Simulation summary

As measured, SiO2 (P42/mnm) at ambient pressure has an optical gap of 8.75 eV (single crystal, 290 K, optical absorption threshold). Calculations on SiO2 (P21) (at 8 GPa) with DFT-HSE06 yield a calculated smallest direct gap of 7.838 eV.
Measurements on IrSi (Pnma) find a formation enthalpy of -134 kJ/mol, or -0.694 eV/atom (298 K). Calculations on MnP-type iridium monosilicide (Pnma, orthorhombic) with MS-B86bl (remark: doubtful: it includes the strain energy of another functional's geometry) yield a formation energy of -0.63 eV/atom.
With DFT-r2SCAN, we obtain for antiperovskite Ca3AuN (+2.4% uniaxial strain along [001]) a density of 4.883 g/cm³, a mean distance to the nearest neighbour of 2.604 Å, a shortest distance from Ca to its first shell of neighbours of 2.392 Å, a longest distance from Ca to its first shell of neighbours of 2.461 Å and a mean transverse strain of -0.461 %.
With r2SCAN+SOC, we obtain for Pt2CuAl (P4/mmm, tetragonal) a volume of 13.7 Å³/atom.
With LAK, we obtain for Pb3SnO (Pm-3m) a volume of 27.5 Å³/atom.
With MACE-MPA-0 (machine-learned potential), we obtain for Hf2Ti2N3 (I4/mmm, tetragonal) (remark: without LO-TO splitting) a highest zone-center phonon of 607 cm-1.
Calculations on IrAu3 (Pm-3m, cubic) (on the lattice of IrPd3) with WC yield a mean Fermi velocity of 4.401 10⁵ m/s.
Calculations on InAlSe3 (C2/m, monoclinic) (at 3 GPa) with r2SCAN+D3(BJ) yield a longest distance from Se to its first shell of neighbours of 2.769 Å and a change in volume of -8.065 %.
With DFT (LDA), we obtain for ScZr2HgN (P4/mmm) a formation energy of -1.24 eV/atom.
With DFT-PBEsol, we obtain for Sc2FeCuCo4C2 (I4/mmm, tetragonal) (at 4 GPa) a lowest optical phonon at the zone centre (negative if imaginary) of 79.34 cm⁻¹.
With DFT-PBEsol, we obtain for Ba3Cr2S6 (I4/mmm, tetragonal) a formation energy of -1.47 eV/atom.
With GFN1-xTB (tight binding), we obtain for Ge3Si2C (P3m1) an elastic constant C33 of 165.8 GPa, an elastic constant C44 of 31.01 GPa, a Poisson's ratio (Hill average) of 0.403, a Vickers hardness (empirical estimate) of 2.684 GPa, a longitudinal speed of sound in a polycrystal of 5.241 km/s and a transverse speed of sound in a polycrystal of 2.113 km/s.
With DD-r2SCANH, we obtain for Cd4SnS5 (Imm2, orthorhombic) a calculated band gap of 2.35 eV.
With PET-OMAD-S (machine-learned potential), we obtain for CuHg2BS4 (I-4, tetragonal) a shear modulus (Hill average) of 26.02 GPa, a Young's modulus (Hill average) of 70.47 GPa, an elastic constant C11 of 107.4 GPa, an elastic constant C12 of 72.12 GPa, an elastic constant C13 of 70.43 GPa and an elastic constant C33 of 90.03 GPa.
With DFT-PBEsol, we obtain for LaZr3N4 (Cmmm) a bulk modulus of 227 GPa.
With MACE-MPA-0 (machine-learned potential), we obtain for Mg2ZnCdS4 (I-4, tetragonal) a formation energy of -1.07 eV/atom.
With DFT-r2SCAN, we obtain for scandium(III) selenide (C2/c, monoclinic) a volume of 24.3 Å³/atom.
Calculations on InGaPSb (P3m1, trigonal) (on the lattice of InGaAsSb) with DFT-PBEsol yield a density of states within about 0.2 eV of the Fermi level of 0.163 states/eV per atom and a mean Fermi velocity of 3.367 10⁵ m/s.
With HSE03, we obtain for Al6PAs5 (P3m1, trigonal) a calculated band gap of 2.16 eV.
Calculations on GaAl5 (P-6m2, hexagonal) with BLYP yield a density of states within about 0.2 eV of the Fermi level of 0.369 states/eV per atom.
Calculations on LuInV2O8 (I-4, tetragonal) with PET-OMat-S (machine-learned potential) yield a volume of 11.5 Å³/atom.
Calculations on Ti3Zn (Pm-3n, cubic) with MS-PBEl yield a calculated band gap of 0.00 eV.
Calculations on Sr2SeTe (R-3m) with DFT-PBEsol yield a lowest optical phonon at the zone centre (negative if imaginary) of 97.54 cm⁻¹, a mean lattice thermal conductivity at 300 K of 6.767 W/(m K), a lattice thermal conductivity across the c axis at 300 K of 6.470 W/(m K), a lattice thermal conductivity along the c axis at 300 K of 7.360 W/(m K) and a mean lattice thermal conductivity at 300 K with a single isotope of each element of 7.008 W/(m K).
With DFT-r2SCAN, we obtain for Mg5HgO6 (P-6m2, hexagonal) (remark: doubtful: the gap is so narrow that the bands may be inverted) a hole mass (harmonic mean over directions) of 0.329 m_e.
Calculations on Li3Ga (Fm-3m) (on the lattice of Li3Au) with DFT-r2SCAN yield an electrons' mean free path at 300 K of 7.176 nm.
Calculations on CaAu4ZnIn (I-4m2) with DFT-HSE06 yield a formation energy of -0.45 eV/atom.
With DFT-PBEsol, we obtain for Fr3At2IBr3Cl3 (Cm, monoclinic) an electron effective mass of 0.62 m_e.
With DFT-r2SCAN, we obtain for BaPtZnIn (R3m, rhombohedral) (+0.75% uniaxial strain along [0001]) (remark: without LO-TO splitting) a highest zone-center phonon of 184 cm-1.
With r2SCAN+rVV10, we obtain for Ca4NAsTe (Cmcm) an electron effective mass of 0.33 m_e.
With PBEsol+DMFT, we obtain for Ti3MgN2 (P6_3/mmc, hexagonal) a largest lasting moment of a d shell in the paramagnet of 0.136 μB, a largest instantaneous moment of a d shell of 1.553 μB and a mass enhancement of the quasiparticles of 1.198.
Calculations on AlBN2 (Cm, monoclinic) (-0.75% biaxial strain in the (001) plane) with DFT (LDA) yield a volume of 8.7 Å³/atom.
Calculations on MoPt4 (I4/m) (-0.5% biaxial strain in the (001) plane) with PET-OMat-S (machine-learned potential) yield a volume of 15.4 Å³/atom.